[SevenNet-l3i5 (machine-learned potential)] Sn3N4 in I-43d: bulk modulus B0 = 92 GPa [lab value: Sn3N4 (Fd-3m): bulk modulus = 158 GPa (powder, high-pressure X-ray diffraction in argon)]
[AM05] Sn5STe4 in I4/mmm: bulk modulus B0 = 49 GPa
[PET-OMAD-S (machine-learned potential)] LuPtBi in P-43m: bulk modulus B0 = 87 GPa
[SevenNet-0 (machine-learned potential)] Pb2F3Cl in R3m: bulk modulus B0 = 35 GPa
[rigid-ion Morse (force field)] Co2ZrTiO6 in R3: bulk modulus B0 = 146 GPa
[PBE+D3(BJ)] Al2SeS in P-6m2: bulk modulus B0 = 33 GPa
[DFT-LDA] GaAs in P63/mmc: bulk modulus B0 = 84 GPa [lab value: GaAs (F-43m): bulk modulus = 74.8 GPa (single crystal, 300 K, from single-crystal elastic constants)]
[DFT (PBE)] AlSc2N3 in P-3m1: bulk modulus B0 = 211 GPa
[PET-MAD-S 1.6 (machine-learned potential)] In2AlNAs2 in Imm2: bulk modulus B0 = 82 GPa
[PET-MAD-S 1.6 (machine-learned potential)] NaIn3 in Pm-3m: bulk modulus B0 = 32 GPa
[PET-OMAD-S (machine-learned potential)] Sn2TiGeS4Se4 in C2: bulk modulus B0 = 15 GPa
[MACE-MPA-0 (machine-learned potential)] Sc2BiRuO6 in R3: bulk modulus B0 = 145 GPa
[SevenNet-0 (machine-learned potential)] SiGe in Imm2: bulk modulus B0 = 70 GPa
[MACE-MPA-0 (machine-learned potential)] L11 CoPt in R-3m: bulk modulus B0 = 237 GPa
[DFT (PBEsol)] AlInO3 in R3c: bulk modulus B0 = 181 GPa
[SevenNet-l3i5 (machine-learned potential)] Mg3ZnF8 in Immm: bulk modulus B0 = 90 GPa
[DFT (PBEsol)] CoAgAl in I4mm: bulk modulus B0 = 148 GPa
[DFT (PBE)] cubic Li3Bi in Fm-3m: bulk modulus B0 = 29 GPa
[PET-OMAD-S (machine-learned potential)] TaWB2 in R-3m: bulk modulus B0 = 261 GPa [lab value: Ta0.5W0.5B (alloy, Cmcm): bulk modulus = 337 GPa (radial X-ray diffraction in a diamond-anvil cell)]
[PET-MAD-S 1.6 (machine-learned potential)] VMoC2 in P4/mmm: bulk modulus B0 = 272 GPa
[PET-OMat-S (machine-learned potential)] MgCu2GeTe4 in I-4: bulk modulus B0 = 45 GPa
[r2SCAN meta-GGA] IrO2 in Pa-3: bulk modulus B0 = 327 GPa
[DFT (PBE)] α′-Ag3In: bulk modulus B0 = 79 GPa
[MACE-MPA-0 (machine-learned potential)] Y2InN3 in P-3m1: bulk modulus B0 = 154 GPa
[PET-OMat-S (machine-learned potential)] zinc-blende GaN in F-43m: bulk modulus B0 = 165 GPa [lab value: GaN (wurtzite, P63mc): bulk modulus = 187 GPa (bulk material, high-pressure X-ray diffraction)]
[DFT (PBE)] Mg3CdZn2Te6 in P3m1: bulk modulus B0 = 37 GPa
[MACE-MPA-0 (machine-learned potential)] NbWMo2Ge8 in Pmmm: bulk modulus B0 = 148 GPa
[DFT (PBEsol)] In3As2P in P3m1: bulk modulus B0 = 59 GPa
[DFT (PBE)] CuS in P6_3mc: bulk modulus B0 = 76 GPa
[PET-MAD-S 1.6 (machine-learned potential)] NbRu11 in R32: bulk modulus B0 = 248 GPa
[DFT (PBEsol)] Ga3PAsSb in P3m1: bulk modulus B0 = 65 GPa
[DFT (PBEsol)] ZnGeN2 in P3m1, on the lattice of ZnSiN2: bulk modulus B0 = 247 GPa